[PET-OMat-S (machine-learned potential)] CdMnTe2 in P3m1 (remark: not the ground state): volume per atom = 34 Å³/atom
[PET-OMat-S (machine-learned potential)] MgFeF4 in Cmmm, -1.5% uniaxial strain along [001]: volume per atom = 12 Å³/atom
[GGA-PBEsol] TiGeSiN4 in Pm: volume per atom = 12 Å³/atom
[GGA-PBE] ordered Cd0.5Zn0.5Te in P3m1, -0.8% biaxial strain in the (0001) plane: volume per atom = 33 Å³/atom
[PBE+D3(BJ)] NbW2TiSe8 in P3m1: volume per atom = 20 Å³/atom
[GGA-PBEsol] ordered Ga0.75Al0.25As0.75Sb0.25 in Amm2: volume per atom = 24 Å³/atom
[GGA-PBEsol] YLaSiGeO7 in P1, +2.4% biaxial strain in the (010) plane: volume per atom = 14 Å³/atom
[GGA-PBEsol] Li2NbBiO6 in R3, R3 order with 54% unlike pairs: volume per atom = 12 Å³/atom
[GGA-PBEsol] TiTaAl6 in C2/m, +1% biaxial strain in the (001) plane: volume per atom = 16 Å³/atom
[SevenNet-l3i5 (machine-learned potential)] LaRu3Pb2 in P6/mmm, at 1.5 GPa: volume per atom = 21 Å³/atom
[PW91] ordered CuIn0.5Al0.5O2 in P2/m: volume per atom = 12 Å³/atom
[PBE+U] SrCdCr4O8 in Immm: volume per atom = 14 Å³/atom
[PET-OMat-S (machine-learned potential)] Pb4S3Se in R-3m, -1% biaxial strain in the (0001) plane: volume per atom = 28 Å³/atom
[PET-OMat-S (machine-learned potential)] SrMnPb2 in I4/mmm (remark: not the ground state): volume per atom = 31 Å³/atom
[GFN1-xTB (tight binding)] InGa2As3 in P3m1: volume per atom = 25 Å³/atom
[PET-OMAD-S (machine-learned potential)] ordered In0.5Al0.5P in P-4m2, +1% biaxial strain in the (001) plane: volume per atom = 23 Å³/atom
[EAM (force field)] Al3Pt2 in R-3m (remark: doubtful: it relaxed to a cell whose proportions differ from the given one's by over 8%): volume per atom = 16 Å³/atom
[EAM (force field)] CoPt3Cu2 in P3m1, -4.5% biaxial strain in the (11-20) plane: volume per atom = 13 Å³/atom
[GGA-PBEsol] SnGeSiSe6 in P2: volume per atom = 35 Å³/atom
[PBE+D3] Bi2O2Se in I4/mmm: volume per atom = 19 Å³/atom [experimental value: volume = 18.49 Å³/atom (diffraction)]
[GGA-PBE] CoNiSi2 in Pmc21, +1.5% biaxial strain in the (010) plane: volume per atom = 12 Å³/atom
[GGA-PBEsol] rock-salt ScN in Fm-3m, -2% biaxial strain in the (001) plane: volume per atom = 11 Å³/atom [experimental value: unstrained ScN (Fm-3m): volume = 10.94 Å³/atom (diffraction)]
[GGA-PBEsol] Sn3Se2Te in I4/mmm, +2% biaxial strain in the (100) plane: volume per atom = 29 Å³/atom
[GGA-PBE] TlMgLaMoO6 in F-43m: volume per atom = 13 Å³/atom